When nickel arsenic sulfide (P2₁3, no. 198) is calculated with r2SCAN, the largest atomic magnetic moment is 0.17 μ_B, the saturation magnetization is 0.05 T, the modulus of the electron spin polarization P(EF) is 40 % and the lowest energy among non-FM spin configurations, referenced to FM is 2 meV per magnetic atom.
We ran r2SCAN on Be₂Mn (Fd3̄m, no. 227) and found that its largest atomic magnetic moment is 3.08 μ_B, its saturation magnetization is 0.00 T, its modulus of the electron spin polarization P(EF) is 0.0 % and its lowest energy among non-FM spin configurations, referenced to FM is -206.2 meV per magnetic atom.
We ran r2SCAN on ZnFe₄Ti₃ (Im3̄m, no. 229) and found that its largest atomic magnetic moment is 2.23 μ_B, its saturation magnetization is 0.45 T and its modulus of the electron spin polarization P(EF) is 11 %.
When Cd₂Pd₃TiH (P4/mmm, no. 123) is calculated with r2SCAN, the largest atomic magnetic moment is 0.61 μ_B, the saturation magnetization is 0.13 T, the modulus of the electron spin polarization P(EF) is 13 % and the lowest energy among non-FM spin configurations, referenced to FM is 6 meV per magnetic atom.
When calcite-type chromium borate is calculated with r2SCAN+U+rVV10, the largest atomic magnetic moment is 2.46 μ_B, the saturation magnetization is 0.00 T and the lowest energy among non-FM spin configurations, referenced to FM is -1 meV per magnetic atom.
When FeB-type manganese monoboride is calculated with r2SCAN, the largest atomic magnetic moment is 2.15 μ_B, the saturation magnetization is 1.46 T, the modulus of the electron spin polarization P(EF) is 28 % and the lowest energy among non-FM spin configurations, referenced to FM is 114 meV per magnetic atom. When it is measured, the saturation moment per atom is 0.93 μB (VSM).